Simulation summary

* SnSi$_7$ (P-43m): PBEsol volume 21.6 Å³/atom
* Sr2Ca2As2O (Imm2): r²SCAN shear modulus (Hill average) 36.03 GPa, Young's modulus (Hill average) 88.24 GPa
* Ti$_4$S$_7$Te (R3m): PBEsol formation energy -1.25 eV/atom
* InGa$_4$YN$_6$ (P3m1): PBE0@PBE calculated smallest direct gap 2.537 eV
* B2 AlPd (Pm-3m), +1.6% uniaxial strain along [110], other dimensions held: r²SCAN density of states within about 0.2 eV of the Fermi level 0.300 states/eV per atom
* MnS (Cmc21): PBEsol largest spin moment on one atom 3.911 μB [experimental value: MnS (α, Fm-3m): ordered moment 5 μB (for Mn, low temperature, neutron diffraction)]
* Co$_3$Ni$_4$Ge$_4$ (P3m1): PBEsol formation energy -0.26 eV/atom
* PtNiGe$_2$ (Pmn2$_1$): r²SCAN+rVV10 density of states within about 0.2 eV of the Fermi level 0.318 states/eV per atom
* TiAlAs$_2$ (P-4m2): PBE magnetic moment 0.24 μB/atom
* LiRuIn2 (Fm-3m), +4.5% biaxial strain in the (110) plane: PBE lowest optical phonon at the zone centre (negative if imaginary) 86.16 cm⁻¹
* In4CN3 (Pm-3m): PBEsol volume 12.8 Å³/atom
* hafnium orthosilicate (HfSiO$_4$) (Cmmm), under biaxial strain of -2.4% in the (100) plane: PBE lowest optical phonon at the zone centre (negative if imaginary) 135.2 cm⁻¹, mean electronic relative permittivity 4.291, long-wavelength refractive index (mean over directions) 2.071 [experimental value: unstrained HfSiO4 (phase not stated): electronic permittivity 3.8]
* MnSnN$_2$ (P3m1), +1.5% biaxial strain parallel to (0001), zero out-of-plane strain: LDA magnetic moment 0.59 μB/atom
* BaSrTiZrO$_6$ (F-43m), -2.4% biaxial strain parallel to (001), zero out-of-plane strain: PBEsol electron effective mass 0.55 m_e
* PbSnCl$_6$ (R3): PBE+D3 volume 30.1 Å³/atom
* PtPdNi$_2$Ge$_4$ (Pm): r²SCAN (remark: doubtful: it includes the strain energy of another functional's geometry) formation energy -0.34 eV/atom
* TaNb$_2$Ru$_9$ (Cmmm): PBEsol formation energy -0.15 eV/atom
* NiCu$_7$ (Fm-3m), under biaxial strain of +2% in the (001) plane: GFN1-xTB (tight binding) volume 13.8 Å³/atom
* rhombohedral perovskite potassium niobium oxide: LDA bulk modulus 171 GPa [experimental value: KNbO3 (Amm2): bulk modulus 142 GPa (high-pressure X-ray diffraction)]
* NiCuAl (P3m1): PBEsol volume 12.1 Å³/atom
* Ga2TeSe (P-3m1): PBEsol calculated band gap 0.30 eV [experimental value: GaTe0.5Se0.5 (alloy, monoclinic, C2/m): band gap 1.8 eV (nanostructure, photoluminescence)]
* TiVGe$_4$ (F222): RPBE calculated band gap 0.00 eV
* SnSi5Ge6 (C2), -1% biaxial strain in the (010) plane: PBEsol lowest optical phonon at the zone centre (negative if imaginary) 69.18 cm⁻¹
* CuZnO$_2$ (P3m1): SevenNet-0 (machine-learned potential) formation energy -0.93 eV/atom
* Pt$_4$Ge$_3$Si$_3$ (P-6m2), uniaxially strained by +3% along [11-20]: r²SCAN density of states within about 0.2 eV of the Fermi level 0.305 states/eV per atom, energy relative to the unstrained cell 3.966 meV/atom, uniaxial stress, positive in tension 2.897 GPa
* InAlO3 (Cm): PBEsol shortest distance from Al to its first shell of neighbours 1.773 Å, longest distance from Al to its first shell of neighbours 2.031 Å
* C2Si3O10 (C2): MACE-MPA-0 (machine-learned potential) (remark: without LO-TO splitting) highest zone-center phonon 1184 cm-1
* WMoS$_3$Se, 2D slab, uniaxial strain ε$_{yy}$ = +1.6%, y in-plane and ⊥ shortest lattice vector: LDA hole mass (harmonic mean over directions) 2.713 m_e
* In7P6As (Imm2), -0.5% uniaxial strain along [001]: GFN1-xTB (tight binding) energy relative to the unstrained cell 0.093 meV/atom, uniaxial stress, positive in tension -0.219 GPa
* Bi$_2$ScAlO$_6$ (P4/mmm), at 6 GPa: PBEsol electron effective mass 0.16 m_e
* TlLiTi4O8 (F-43m): r²SCAN magnetic moment 0.13 μB/atom
* NbTiN (Pmn2$_1$), cell parameters taken from HfTiN: PBE calculated band gap 0.00 eV